crystal	space group	case	lab value	theory	remark	calculated band gap [eV]
SnGeSeTe	P4mm	(110) surface, 11.8 Å film	-	GGA-PBE	-	0.62
MnHgSeTe	P3m1, No. 156	(11-20) surface, 8.8-Å-thick slab	-	rev-vdW-DF2	not the ground state; doubtful: the gap is so narrow that the bands may be crossed or inverted	0.05
B33 ZrNi	-	(001) surface, 10.2-Å-thick slab	bulk ZrNi (CrB type, Cmcm): band gap = 0 eV (a metal, no gap)	LDA	-	0.00
Sc2O3	R-3c, No. 167	-	Sc2O3 (Ia-3): band gap = 5.7 eV	GW (G₀W₀@PBEsol)	-	6.44
BiSbSeTe2	C2/m	sheet, 2 layers	-	rSCAN	-	0.62
BN	P-6m2, No. 187	freestanding sheet, 4-layer	BN (P-6m2): optical gap = 6.1 eV (film, 1 layer, 10 K, deep-UV reflectance and photoluminescence)	HSE06@PBE	-	5.64
GaB5N5As	P1, No. 1	-	-	r2SCAN+D3(BJ)-ATM	-	0.00
AgCuAl3	P3m1, No. 156	-	-	SCAN	-	0.00
PdPt3Se4S4	P-1, No. 2	-	-	HSEsol	-	1.44
β-KBiS2	-	-	optical gap = 1.55 eV (at room temperature, by diffuse reflectance, on a powder)	HSE	-	2.13
HfZrCl8	P2, No. 3	-	-	PBE0@PBE	-	5.98
Ge4S2TeSe	Pc	-	-	HSE	-	1.04
InAl4P3As2	Cm, No. 8	(010) surface, 4.0-Å-thick slab	-	HSE	-	2.80
SnSSe	Imma, No. 74	(110) surface, 8.0-Å-thick slab	SnSSe (alloy, P-3m1): band gap = 1.59 eV (nanostructure, diffuse reflectance)	r²SCAN	-	1.00
SnSiO4	C2, No. 5	(100) surface, 5.0-Å-thick slab	-	r²SCAN	-	0.00
Ga2AlAs3	P3m1, No. 156	(11-20) surface, 10.0-Å-thick slab	-	HSE06@PBE	-	1.42
SrCaHf2O6	I-42m	-	-	GGA-PBEsol	-	4.18
Pb2ZrTiO6	Amm2, No. 38	-	-	LDA	-	2.11
AgCu2Sn	P21/m, No. 11	-	-	WC	-	0.00
SrMgC2O6	Pmc21	-	-	HSE03	-	6.01
AlAs	-	(110) surface, 6.0-Å-thick slab	bulk AlAs (zincblende, F-43m): band gap = 2.15 eV (300 K, indirect, excitonic gap, photoluminescence)	GGA-PBEsol	-	0.22
BaSrCeSnO6	Pmmm, No. 47	-	-	GGA-PBEsol	-	2.34
MnGaGe	P4/nmm, No. 129	(001) surface, 17.6-Å-thick slab	-	GGA-PBE	-	0.00
PtGe2	Pnnm	(010) surface, 15.5 Å film	bulk PtGe2 (Pnnm): band gap = 0 eV (metallic, no gap)	GGA-PBEsol	-	0.00